DFT results

Crystal	Symmetry	Case	Theory	Volume [Å³ per atom]	measured
germanium disulphide (GeS<sub>2</sub>)	P2<sub>1</sub>/c	-	HSE06+D3(BJ)	23.2	GeS2 (I-42d): volume = 22.88 Å³/atom (diffraction)
Zr<sub>2</sub>NiSi<sub>2</sub>	Immm	-	DFT-PBEsol	15.6	-
LiZrRuBi	F-43m	-	DFT (LDA)	16.7	-
Hf2SnSSe5	Cm	-	r²SCAN+D3(BJ)	25.5	-
NbPt<sub>2</sub>	Immm	+0.8% biaxial strain in the (001) plane	DFT-HSE06	15.8	unstrained NbPt2 (Immm): volume = 15.60 Å³/atom (diffraction)
In5P2AsSb2	I-4m2	-	DFT-HSE06	29.8	-
BaZn2GeGa	I4mm	-	DFT-r2SCAN	21.7	-
PdNiO2	R-3m	+0.5% biaxial strain in the (0001) plane	DFT-PBEsol	10.5	-